Crystal; Space group; Case; Functional; Remark; Result; measured
Al1 Ga1 In1 Sb3; P3m1; uniaxially strained by +0.75% along [11̄00]; DFT-r2SCAN; -; average volume per atom 31.2 Å^3/atom; -
Cd1 Hg1 S1 Te1; P3m1; -; DFT-PBE; -; E_f -0.27 eV per atom; -
Al1 Ir1 Rh1; P3m1; -; MACE-MPA-0 (machine-learned potential); -; lowest zone-centre optic mode frequency (negative when imaginary) 73.56 cm-1; -
O2 Pb1 Sn1; -; 2D sheet, ε_yy = +2%, other strain components zero, y in-plane and ⊥ shortest lattice vector; DFT-HSE06; -; IP 5.14 eV; -
O6 Pb1 Sn1 Sr2; Fm3̄m; -; DFT-PBEsol; without LO-TO splitting; highest phonon wavenumber at q = 0 (without LO–TO splitting) 769 cm-1; -
tetragonal lead titanate; P4mm; -; r²SCAN+rVV10; -; average volume per atom 12.5 Å^3/atom; volume 12.68 Å³/atom (298 K, diffraction)
Cd2 La1 O6 Sb1; R3̄; -; MACE-MPA-0 (machine-learned potential); -; lowest zone-centre optic mode frequency (negative when imaginary) 40.08 cm-1; -
Nb1 O6 Pb2 Sn1; P4/mmm; -; PW91; -; density of states within about 0.2 eV of the Fermi energy 0.358 states/eV per atom; -
TbMnIrAs2; P4/nmm; -; DFT-PBE; -; E_f -0.62 eV per atom; -
potassium phosphide (K₃P); P6₃/mmc; -; CHGNet 0.3.0+D3(BJ) (machine-learned potential); -; lowest zone-centre optic mode frequency (negative when imaginary) 35.27 cm-1; -
Ge1 O8 Si2 Sn1; Pm; -0.75% equibiaxial strain in (100); DFT-PBEsol; -; "ΔE vs. the undeformed cell 1.583 meV atom⁻¹; mean in-plane normal stress in the tension-positive convention -3.239 GPa"; -
Al1 Ga1 In2 O6; P6̄m2; -; MACE-MPA-0 (machine-learned potential); -; "Voigt–Reuss–Hill shear modulus 77.39 GPa; E_Hill 201.2 GPa; C11 255.0 GPa; C12 135.3 GPa; C13 114.9 GPa; C33 269.1 GPa"; -
Pb3HfNb2O9; Cmmm; -2.4% biaxial strain in the (001) plane; DFT-PBEsol; doubtful; ΔE vs. the undeformed cell 21.21 meV atom⁻¹; -
Mo1 Se5 Te3 W3; Pm; -; MACE-MPA-0+D3(BJ) (machine-learned potential); -; "Voigt–Reuss–Hill shear modulus 33.52 GPa; E_Hill 85.55 GPa; ν (Hill average) 0.276"; -
Ge3SiO8; C2; -1.6% biaxial strain in the (010) plane; DFT-PBE; -; "cell parameter a 7.090 Å; length of lattice vector b 7.244 Å; c 7.088 Å; density 3.412 g/cm^3; nearest-neighbor distance averaged over all atoms 1.709 Å; distance from silicon to the closest atom in its first coordination shell 1.636 Å"; -
rock-salt LaAs; Fm-3m; -0.5% biaxial strain in the (110) plane; PBE+D4; -; "ΔE vs. the undeformed cell 0.648 meV atom⁻¹; mean in-plane normal stress in the tension-positive convention -0.706 GPa"; -
Mo5 Ni1; P6̄m2; -; PET-OMat-S (machine-learned potential); -; average volume per atom 15.2 Å^3/atom; -
Ca2 O6 Sn1 Ti1; P4/mmm; -; DFT-r2SCAN; -; average volume per atom 12.3 Å^3/atom; -
zinc-blende SiGe; -; -; GFN1-xTB (tight binding); -; average volume per atom 23.1 Å^3/atom; -
Mn2 Nd1 Si2; I4/mmm; uniaxially strained by -1% along [001]; PET-OMat-S (machine-learned potential); -; average volume per atom 16.4 Å^3/atom; unstrained Mn2 Nd1 Si2 (I4/mmm): volume 16.99 Å³/atom (diffraction)
Ba3In2O6; I4/mmm; -; DFT (LDA); -; orientationally averaged effective hole mass (harmonic average) 0.989 mₑ; -
C1 Ge3 Si4; P4̄3m; +1% equibiaxial strain in (111); GFN1-xTB (tight binding); -; average volume per atom 19.7 Å^3/atom; -
Sn2TiS3Se3; P3m1; -; MACE-MPA-0+D3(BJ) (machine-learned potential); -; average volume per atom 22.5 Å^3/atom; -
Cd2 S3 Te3 Zn4; Cm; -; DFT-PBE; -; calculated smallest direct gap 0.475 eV; -